{"compound": "MgZr3", "space_group": "Pm-3m", "method": "DFT (PBEsol)", "elastic constant C44 [GPa]": 55.70, "Poisson's ratio (Hill average)": 0.281, "longitudinal speed of sound in a polycrystal [km/s]": 5.009, "transverse speed of sound in a polycrystal [km/s]": 2.767, "elastic Debye temperature [K]": 329.6}
{"compound": "ordered Cd0.5Zn0.5O", "space_group": "R3m", "system": "+1.12% shear strain between [11-20] and [0001]", "method": "DFT (PBE)", "remark": "doubtful: the gap is so narrow that the bands may be crossed or inverted", "theoretical smallest direct gap [eV]": 0.029}
{"compound": "Pt4S5Se3", "space_group": "Pm", "method": "GFN1-xTB (tight binding)", "remark": "doubtful: it relaxed to a cell whose proportions differ from the given one's by over 8%", "volume [Å³ per atom]": 18.4}
{"compound": "L12 AgPt3", "space_group": "Pm-3m", "method": "MACE-MPA-0 (machine-learned potential)", "energy of formation [eV per atom]": 0.06}
{"compound": "Ag", "space_group": "Fm-3m", "method": "DFT (PBE)", "lattice constant a [Å]": 4.144, "density [g/cm³]": 10.06, "mean distance to the nearest neighbour [Å]": 2.931, "shortest distance from Ag to its first shell of neighbours [Å]": 2.931, "longest distance from Ag to its first shell of neighbours [Å]": 2.931, "lab value": "a = 4.086 Å (fcc, 298 K), density 10.5 g/cm³ (cubic close-packed)"}
{"compound": "magnesium metagermanate (MgGeO3)", "space_group": "R32", "system": "+1.6% biaxial strain in the (11-20) plane", "method": "PBEsol+D3(BJ)", "theoretical smallest direct gap [eV]": 2.890, "lab value": "unstrained MgGeO3 (Pbca): optical gap 5.68 eV (polycrystal, 295 K, diffuse reflectance)"}
{"compound": "ZrO2", "space_group": "P42/nmc", "system": "+1.5% biaxial strain in the (110) plane", "method": "DFT (PBE)", "energy relative to the unstrained cell [meV/atom]": 4.984, "mean in-plane stress, positive in tension [GPa]": 4.844}
{"compound": "MoSi3C4", "space_group": "P3m1", "system": "+6.75% shear strain between [11-20] and [1-100]", "method": "TPSS", "theoretical band gap [eV]": 0.00}
{"compound": "Zn3PbTe4", "space_group": "P63mc", "method": "DFT (PBEsol)", "remark": "without LO-TO splitting", "top optical phonon [cm⁻¹]": 178}
{"compound": "B2NP", "space_group": "R3m", "method": "HSE06@PBE", "theoretical smallest direct gap [eV]": 2.291}
{"compound": "WTaCuAl5", "space_group": "P4/mmm", "method": "DFT (PBEsol)", "remark": "doubtful: it includes the strain energy of another functional's geometry", "energy of formation [eV per atom]": -0.15}
{"compound": "ZrMoS8", "space_group": "P422", "method": "DFT (PBE)", "density [g/cm³]": 3.819, "mean distance to the nearest neighbour [Å]": 2.253, "lattice constant a [Å]": 5.536, "lattice constant c [Å]": 6.295, "mean distance from the S site to its 5 nearest neighbours [Å]": 2.634}
{"compound": "beta-gallium monosulfide", "system": "-0.8% biaxial strain in the (0001) plane", "method": "PBE+D2", "theoretical smallest direct gap [eV]": 1.822, "lab value": "unstrained GaS (P63/mmc): smallest direct gap 2.79 eV (powder, diffuse reflectance)"}
{"compound": "Na4H3F", "space_group": "Pm-3m", "system": "+0.5% uniaxial strain along [110]", "method": "DFT (PBEsol)", "mean electron mass [electron masses]": 0.46}
{"compound": "Na2Te", "space_group": "Fm-3m", "system": "+1.6% uniaxial strain along [111]", "method": "DFT (PBE)", "volume [Å³ per atom]": 33.2, "lab value": "unstrained Na2Te (Fm-3m): volume 32.42 Å³/atom (diffraction)"}
{"compound": "PdNi6Cu2Sn3", "space_group": "P-3m1", "method": "DFT (PBE)", "density of states within about 0.4 eV of the Fermi level [states/eV per atom]": 0.567}